Simulation summary

crystal & space group & system & theory & remark & result & experimental value \\
\hline
ThBi & P63/mmc & - & optB86b-vdW & - & Voigt–Reuss–Hill shear modulus 25.32 GPa; E_VRH 67.76 GPa; ΔE relative to the CsCl-type structure 81.50 meV atom⁻¹; Hill-averaged Poisson ratio 0.338; longitudinal sound speed in the polycrystalline material 3.121 km s⁻¹; transverse wave speed c_T in a polycrystalline solid 1.545 km s⁻¹ & - \\
Laves phase RbBi2 & - & - & DFT (PBEsol) & - & unit-cell edge length a 9.493 angstrom; crystal density 7.819 g/cm³; nearest-neighbor distance averaged over all atoms 3.549 angstrom & a = 9.601 Å (C15 Cu2Mg type) \\
TaTi2S2Se4 & Cm & on the lattice of TaSn2S2Se4 & rVV10 & - & D(E) averaged from about 0.2 eV below to about 0.2 eV above E_F 0.640 states/eV per atom; spin polarisation of the electronic states near the Fermi level 84.13 %; largest local spin magnetic moment μ_spin 0.406 μB & - \\
wurtzite GaAs & P63mc & +5.4% shear strain between [0001] and [1-100] & DFT (PBEsol) & - & directionally averaged hole effective mass (harmonic mean) 0.182 m0; median of the optical transition energies 3.504 eV; elastic strain energy 6.950 meV atom⁻¹; shear stress component 1.784 GPa & unstrained GaAs (F-43m): hole mass = 0.47 m_e (averaged mass) \\
WC-type NbN & - & - & LAK & - & D(E) averaged from about 0.2 eV below to about 0.2 eV above E_F 0.061 states/eV per atom & - \\
RbKCuP & P21/m & - & r2SCAN meta-GGA & - & electron effective mass 0.41 m0 & - \\
Hf2Zr6ON & P4/mmm & P4/mmm order with 33% unlike pairs & rMS-RPBEl & - & D(E) averaged from about 0.4 eV below to about 0.4 eV above E_F 0.797 states/eV per atom & - \\
rock-salt GaTe & - & -0.5% uniaxial strain along [110] & r2SCAN meta-GGA & - & cell volume per atom 25 Å³/atom & unstrained GaTe (C2/m): volume = 29.94 Å³/atom (diffraction) \\
Y2Cd3Si2 & C2/m & - & PET-OMat-S (machine-learned potential) & without LO-TO splitting & highest-frequency Γ mode without LO–TO splitting 405 1/cm & - \\
UCoAs2 & P4/nmm & - & HSE06 hybrid DFT & - & D(E) averaged from about 0.2 eV below to about 0.2 eV above E_F 0.318 states/eV per atom; spin polarisation of the electronic states near the Fermi level 0.33 %; largest local spin magnetic moment μ_spin 1.569 μB & - \\
Mg3CdO4 & Cmmm & - & DFT (PBEsol) & - & K_0 152 GPa & - \\
V5PtC2 & Immm & - & BEEF-vdW & - & theoretical energy gap 0.0 eV & - \\
AgFeSnSe4 & Imma & - & DFT (PBEsol) & - & lowest zone-centre optic mode frequency (negative when imaginary) 43.34 1/cm & - \\
Ga2Al2PAs3 & P3m1 & -1% uniaxial strain along [0001] & LC-ωPBE & - & cell volume per atom 21 Å³/atom & - \\
Au7Al3 & C2/m & - & r2SCAN meta-GGA & doubtful: this method may have relaxed the cell to another structure than the given one & cell volume per atom 17 Å³/atom & - \\
CoRuNi2 & Pmm2 & P4mm order & BEEF-vdW & - & D(E) averaged from about 0.4 eV below to about 0.4 eV above E_F 1.426 states/eV per atom; spin polarisation of the electronic states near the Fermi level -24.70 %; largest local spin magnetic moment μ_spin 1.288 μB & - \\